Simulation summary

hexagonal WMo<sub>2</sub>N<sub>3</sub> [P6<sub>3</sub>/mmc, #194] (biaxial ε<sub>∥</sub> = -0.8%, (0001) plane) was studied in PBEsol, where its volume per atom equals 10 A^3/atom. Within PBEsol, La2ScTiO6 [Pm] is found to have a largest on-site spin moment of 0.455 μB. Within r²SCAN, a two-dimensional crystal of tin monosulfide (+1.5% equibiaxial in-plane strain) (remark: doubtful: it relaxed to a cell whose proportions differ from the given one's by over 8%) is found to have an E<sub>vac</sub> − E<sub>VBM</sub> of 5.1 eV. Within LAK, cubic TiNi<sub>2</sub>In [Fm-3m, #225] (biaxial ε<sub>∥</sub> = +0.75%, (001) plane) is found to have a density of electronic states g(E) within roughly 0.2 eV on either side of the Fermi level of 0.815 states/eV per atom and a mean carrier speed at the Fermi energy of 2.976 10⁵ m/s. Within PBEsol, orthorhombic Fe<sub>3</sub>Co<sub>5</sub> [Pmm2, #25] (biaxial ε<sub>∥</sub> = +1.6%, (010) plane) (remark: doubtful) is found to have a lattice parameter a of 2.477 angstrom, a unit-cell edge length b of 7.820 angstrom, a lattice constant c of 4.292 angstrom, a volumetric mass density of 9.233 g cm⁻³, a mean nearest-neighbour (NN) spacing of 2.413 angstrom and a smallest first-neighbour distance of cobalt of 2.405 angstrom. Within LDA, triclinic HFeO<sub>2</sub> [P-1, #2] (pressurized to 6 GPa) (remark: doubtful) is found to have an electron effective mass m* of 4.58 m_0. Within PBE0@PBE, tetragonal strontium aluminum niobate [P4/mmm, #123] (biaxial ε<sub>∥</sub> = +1.6%, (001) plane) is found to have a theoretical energy band gap of 3.2 eV. rock-salt NaCl [Fm-3m] was studied in PBE0@PBE, where its theoretical energy band gap equals 7.3 eV. When it is measured, the band gap is 8.44 eV (rock salt (B1)). trigonal InBNP [P3m1, #156] was studied in PET-OMat-S (machine-learned potential), where its arithmetic mean of the Voigt and Reuss shear moduli equals 66.99 GPa, its polycrystalline Young's modulus (Hill) equals 169.8 GPa, its C11 equals 223.5 GPa, its C12 equals 62.05 GPa, its C13 equals 53.29 GPa and its C33 equals 323.3 GPa. rhombohedral K<sub>4</sub>CuP<sub>2</sub> [R-3m, #166] was studied in PET-OMat-S (machine-learned potential), where its formation enthalpy equals -0.3 eV atom⁻¹. Within PBEsol, WZrS4 [P1] (remark: doubtful: it includes the strain energy of another functional's geometry) is found to have a formation enthalpy of -0.7 eV atom⁻¹. MgHg3Ge2Se8 [C2] (+1.6% biaxial strain in the (001) plane, other dimensions held) was studied in r²SCAN, where its electron effective mass m* equals 0.11 m_0. Within LDA, Sc2GaN3 [P-3m1] (-2.4% uniaxial strain along [11-20]) is found to have an energy relative to the unstrained structure of 6.979 meV/atom and an applied uniaxial stress (σ > 0 for tension) of -9.264 GPa. Within SevenNet-0+D3(BJ) (machine-learned potential), trigonal W<sub>4</sub>Se<sub>7</sub>Te [P3m1, #156] (biaxial ε<sub>∥</sub> = +3%, (0001) plane) is found to have a volume per atom of 21 A^3/atom. diamond-cubic Ge [Fd-3m] was studied in PET-MAD-S 1.6 (machine-learned potential), where its arithmetic mean of the Voigt and Reuss shear moduli equals 35.94 GPa, its polycrystalline Young's modulus (Hill) equals 89.88 GPa, its energy with respect to the hexagonal diamond structure equals -18.26 meV/atom, its Hill-averaged Poisson ratio equals 0.250, its Vickers hardness (empirical model) equals 5.427 GPa and its longitudinal acoustic velocity (polycrystalline average) equals 4.538 km s⁻¹. Experimentally, it has a shear modulus of 54.5 GPa (isotropic aggregate from single-crystal elastic data), a Young's modulus of 128 GPa, a Poisson's ratio of 0.279, a Knoop hardness of 7.65 GPa and a longitudinal speed of sound of 5400 m/s (low frequency). Within HSE06@PBE, GeSiN2O [Cm] (-1.5% biaxial strain in the (001) plane, other dimensions held) is found to have a theoretical minimum direct band gap of 5.384 eV.